Computed values

compound	symmetry	case	functional	volume [Å³/atom]	expt.
monoclinic Ca2La2Pd2CuAg	Cm, #8	pressurized to 0.5 GPa	MACE-MPA-0 (machine-learned potential)	25.4	-
monoclinic C20H12As4S4	C2/c, #15	-	r2SCAN+D3(BJ)-ATM	13.8	-
monoclinic Au2CuPd7Sn2	Cm, #8	-	GGA-PBEsol	15.5	-
γ-brass Au9In4	-	ε_biax = +1.5% in the (001) plane	BEEF-vdW	20.5	unstrained Au9In4 (P-43m): volume 18.34 Å³/atom (diffraction)
CaLuSi2	Amm2	-	HSE	21.7	-
trigonal In4B2N3As3	P3m1, #156	-	r²SCAN	17.3	-
tetragonal YRu4Si6	I-42m, #121	-1.5% uniaxial deformation along [110]	MACE-MPA-0 (machine-learned potential)	16.4	-
trigonal Hg3Zn5S6Te2	P3m1, #156	+0.5% uniaxial deformation along [0001]	GGA-PBEsol	23.6	-
triclinic HfNb3In2	P1, #1	ε_biax = -3% in the (001) plane	SevenNet-l3i5 (machine-learned potential)	19.6	-
tetragonal TiMoCo3Pt3	P-4m2, #115	ε_biax = -0.75% in the (001) plane	PET-OMat-S (machine-learned potential)	13.7	-
WCo2Ni	P4/mmm	-	GGA-PBEsol	11.3	-
cubic Ni2CoGe	F-43m, #216	-	DFT-LDA	10.6	-
orthorhombic Ag2GeSiTe4	Fmm2, #42	+2% uniaxial deformation along [001]	r²SCAN	31.0	-
Co2C	Pbcn	-	DFT-LDA	8.6	Co2C (Pnnm): volume 9.38 Å³/atom (diffraction)
Nb5CN4	R-3m	at 3 GPa	r²SCAN	10.8	-
trigonal BeZn2Se2Te	P3m1, #156	ε_biax = +0.75% in the (10-10) plane	GGA-PBEsol	22.5	-